At the PBEsol level, orthorhombic La3LuCo4Sn2 (space group Amm2) shows a mean atomic volume of 20.2 Å3/atom. According to PBEsol, orthorhombic SrAg3 (space group Pnma) has an electronic density of states near the Fermi level (within about 0.4 eV) of 0.394 states/eV per atom and a relative energy E_rel (reference: R-3m structure) of -35.55 meV/atom. According to LAK, hexagonal RbKHgSb (space group P63mc) (remark: doubtful: it includes the strain energy of another functional's geometry) has a relative energy E_rel (reference: P-6m2 structure) of -1.09 meV/atom. According to WC, orthorhombic BaCd2 (space group Imma) has an electronic density of states near the Fermi level (within about 0.4 eV) of 0.802 states/eV per atom. According to r²SCAN, Cd2Hg3Se5 (space group I-4m2) has a mean atomic volume of 29.3 Å3/atom. According to SevenNet-l3i5 (machine-learned potential), cubic MgZrNi4 (space group F-43m) has a mean atomic volume of 13.5 Å3/atom. At the vdW-DF-cx level, monoclinic AlSeF (space group C2/m) shows a mean atomic volume of 18.8 Å3/atom. At the HSE06 level, trigonal CoNi4Ru2Si4 (space group P3m1) shows a theoretical band-gap energy of 0.00 eV. According to PBE0, monoclinic ordered LaTa0.5Nb0.5O4 (space group C2) has a theoretical band-gap energy of 6.18 eV. At the HSE06+D3 level, monoclinic C12H14N4O2 (space group P21/c) shows a mean atomic volume of 8.8 Å3/atom. As measured, C12H14N4O2 (P21/c) has a volume of 9.33 Å³/atom (288 K, diffraction). At the PBEsol level, tetragonal Fe6GaGe (space group P4/mmm) (biaxially strained by +3% in the (001) plane) shows an electronic density of states near the Fermi level (within about 0.2 eV) of 0.568 states/eV per atom, a spin polarization near the Fermi level of -60.06 %, a maximum atom-resolved spin moment of 2.389 μ_B, a MAE per atom (> 0 for easy axis) of -0.005 meV/atom, a magnetocrystalline anisotropy constant K (K > 0 for an easy axis) of -0.062 MJ/m³ and an orbital part of the moment on the most strongly magnetic element of 0.056 μ_B. According to r²SCAN+rVV10, cubic FeIrPdGa (space group F-43m) has an electronic density of states near the Fermi level (within about 0.2 eV) of 0.715 states/eV per atom, a mean Fermi speed of 3.263 10⁵ m/s, a spin polarization near the Fermi level of -54.37 % and a maximum atom-resolved spin moment of 3.358 μ_B. At the SevenNet-l3i5 (machine-learned potential) level, SnHg3STe3 (space group P3m1) (remark: without LO-TO splitting) shows an ω_max(Γ) of 163 1/cm. At the LDA level, orthorhombic Ga5NP4 (space group Imm2) (remark: doubtful: it includes the strain energy of another functional's geometry) shows a formation energy of -0.41 eV/atom. According to MACE-MPA-0 (machine-learned potential), trigonal MgPbSnSe3 (space group P3m1) has a lowest optical-branch frequency at the BZ center (negative for an imaginary mode) of 46.69 1/cm. According to r²SCAN, Pt3PdNi4 (space group Pmm2) has a net magnetic moment μ of 0.61 Bohr magnetons per atom. At the GFN1-xTB (tight binding) level, zinc-blende Si0.5Sn0.5 (biaxially strained by +0.75% in the (111) plane) shows a lowest optical-branch frequency at the BZ center (negative for an imaginary mode) of 355.9 1/cm. At the r²SCAN+rVV10 level, monoclinic MoTiTe4 (space group P2/m) (remark: doubtful: a missing or small moment may come from starting with too little spin, or none) shows a mean atomic volume of 26.4 Å3/atom. According to LDA, CH3Cl (space group P21/c) (at 2 GPa) has a harmonic average of the effective mass of holes over crystal directions of 1.518 m₀. According to vdW-DF-cx, CsRb4CuSb2 (space group R-3m) (+1.5% shear strain between [0001] and [1-100]) has a theoretical band-gap energy of 0.90 eV. According to WC, CdZn3O4 (space group P-4m2) (-1.5% biaxial strain in the (001) plane) has an E_strained − E_unstrained of 1.541 meV/atom and a mean in-plane stress σ∥ (positive = tensile) of -1.313 GPa. According to HSE06, rhombohedral ZnSc4As4S (space group R3m) has a theoretical minimum direct band gap of 2.069 eV. According to PBEsol, orthorhombic IrIn2BiO8 (space group Cmmm) (biaxially strained by -1.6% in the (001) plane) has an electronic density of states near the Fermi level (within about 0.4 eV) of 0.284 states/eV per atom, a spin polarization near the Fermi level of 12.71 %, a maximum atom-resolved spin moment of 0.777 μ_B, an E_strained − E_unstrained of 5.821 meV/atom and a mean in-plane stress σ∥ (positive = tensile) of -4.292 GPa. At the PET-OMAD-S (machine-learned potential) level, tetragonal NaLaTi2O6 (sodium lanthanum titanate) (space group P4/mmm) (biaxially strained by -2% in the (100) plane) shows a mean atomic volume of 11.3 Å3/atom. According to r²SCAN, K2NiF4-type barium orthostannate has a mean atomic volume of 16.5 Å3/atom. As measured, Ba2SnO4 (I4/mmm) has a volume of 16.17 Å³/atom (diffraction). At the r²SCAN level, orthorhombic Sr4TiRuO8 (space group Cmmm) shows a mean atomic volume of 13.8 Å3/atom. According to r²SCAN, rhombohedral In2Li2SrP2 (space group R-3m) has an electronic density of states near the Fermi level (within about 0.2 eV) of 0.146 states/eV per atom. According to r²SCAN, B1 zinc polonide has a D_calc of 8.823 g/cm3, a mean NN distance of 2.956 Å, an a-axis length of 5.911 Å and a shortest interatomic distance involving Zn of 2.956 Å. When ZnPo (sphalerite, F-43m) is measured, the density is 7.2 g/cm³. At the BEEF-vdW level, triclinic C18H12N4 (space group P-1) (remark: doubtful) shows a harmonic average of the effective mass of holes over crystal directions of 0.842 m₀. At the PBEsol level, cubic SrCr7O12 (space group Im-3) shows a mean atomic volume of 9.8 Å3/atom. At the r²SCAN level, tetragonal Rb2SrCdBi2 (space group P-4m2) shows a theoretical minimum direct band gap of 0.468 eV. At the vdW-DF3-opt1 level, trigonal In3Al3P2As4 (space group P3m1) shows an electron effective mass m* of 0.05 m₀.